Simulation summary

Compound	Symmetry	System	Theory	Remark	Result	measured
Ti3Cu	Fm-3m	-	HSE06	doubtful: the cells may be in different spin or electronic states, so their differences needn't come from the stated change	magnetic moment per atom 1.26 Bohr magnetons per atom	-
Sn4SiGe5	R3m	-	HSE06	-	E_form 0.10 eV/atom	-
rhombohedral Bi2Te3	-	-1.5% [11-20] uniaxial strain	r2SCAN+rVV10	-	mean atomic volume 34.8 Å3/atom	unstrained Bi2Te3 (R-3m): volume = 33.87 Å³/atom (diffraction)
PdSn2	Fm-3m	+3% uniaxial strain along [001], other dimensions held	PET-OMAD-S (machine-learned potential)	-	elastic strain energy 6.633 meV per atom; uniaxial stress (+ tensile, − compressive) 3.056 GPa	-
1T-TaSe2	-	+2% [1-100] uniaxial strain	r2SCAN+rVV10	-	calculated band gap 0.00 eV	unstrained TaSe2 (phase not stated): band gap = 0 eV (a metal, no gap)
In3Al2AsSb4	R3m, #160	under 4.5 GPa pressure	SevenNet-l3i5 (machine-learned potential)	-	lowest ω_opt(Γ) (< 0 if imaginary) 11.36 cm⁻¹	-
ZrTi5O2	Imm2, #44	-	SevenNet-l3i5 (machine-learned potential)	doubtful: the cell and its end members may not have kept one structure	mixing energy relative to Zr3O and Ti3O in the R-3c structure 15.23 meV per atom	-
CrRh2	C2/m	-	HISS	-	magnetic moment per atom 0.57 Bohr magnetons per atom	-